Computed values

## tetragonal Ge1 N4 Si2 Zn1 (space group I-4, No. 82), uniaxial [001] strain of -2%
DFT-PBEsol results
cell volume per atom: 11.1 A^3/atom

## rhombohedral C4 Nb3 Zr1 (space group R-3m, No. 166), +1.5% (0001) biaxial strain
DFT-PBE results
cell volume per atom: 11.9 A^3/atom

## tetragonal Al2 Ca1 O6 Sr1 (space group P4/mmm, No. 123)
PET-OMat-S (machine-learned potential) results
cell volume per atom: 10.9 A^3/atom

## trigonal Ge1 Si3 (space group P3m1, No. 156), +1% (10-10) biaxial strain
DFT (LDA) results
cell volume per atom: 20.4 A^3/atom

## rhombohedral Ge1 Si13 (space group R3m, No. 160), uniaxial [1-100] strain of -1%
MACE-MPA-0 (machine-learned potential) results
cell volume per atom: 20.5 A^3/atom

## La8Se (space group P-62m)
DFT-PBEsol results
cell volume per atom: 32.5 A^3/atom

## ScAlN2 (space group P4/mmm), +3% biaxial strain in the (100) plane
PW91 results
cell volume per atom: 10.7 A^3/atom

## K2NiF4-type Sr2ZrO4
DFT-PBEsol results
cell volume per atom: 15.2 A^3/atom

## orthorhombic Ge1 Mo1 S4 (space group Imma, No. 74)
DFT-PBEsol results
cell volume per atom: 19.4 A^3/atom

## tetragonal Cs1 F6 Na1 Rb1 Sc1 (space group P4/nmm, No. 129)
DFT-PBEsol results
cell volume per atom: 16.4 A^3/atom

## TaSbO5 (space group I4mm)
DFT-PBE results
cell volume per atom: 19.0 A^3/atom

## fluorite-type SnO2 (space group Fm-3m, No. 225)
rev-vdW-DF2 results
cell volume per atom: 11.1 A^3/atom
lab value: SnO2 (P42/mnm): volume 11.92 Å³/atom (diffraction)

## rhombohedral Ga1 In1 N2 (space group R-3m, No. 166)
PET-OMat-S (machine-learned potential) results
cell volume per atom: 11.4 A^3/atom

## orthorhombic Pd2 Si1 (space group Pnnm, No. 58)
PET-MAD-S 1.6 (machine-learned potential) results
cell volume per atom: 14.8 A^3/atom
lab value: Pd2 Si1 (P-62m): volume 13.94 Å³/atom (diffraction)

## rhombohedral As1 Ga4 N1 P2 (space group R3m, No. 160)
DFT-PBEsol results
cell volume per atom: 18.5 A^3/atom

## tetragonal Cr1 K1 La1 O4 (space group I4mm, No. 107)
DFT-PBE results
cell volume per atom: 13.3 A^3/atom